[CHGNet 0.3.0 (machine-learned potential)] B1 lanthanum monoselenide: mean atomic volume = 28.6 Å^3/atom [lab value: volume = 27.82 Å³/atom (diffraction)]
[PET-OMat-S (machine-learned potential)] TiRuO4 in Cmmm, +3% biaxial strain in the (100) plane: mean atomic volume = 11.4 Å^3/atom
[SevenNet-0 (machine-learned potential)] orthorhombic PZT 50/50 (Pb₂ZrTiO₆) in Pmm2, -1.5% equibiaxial strain in (100): mean atomic volume = 13.8 Å^3/atom
[DFT (r2SCAN)] monoclinic Ge₆SSe₃Te₂ in Cm: mean atomic volume = 24.9 Å^3/atom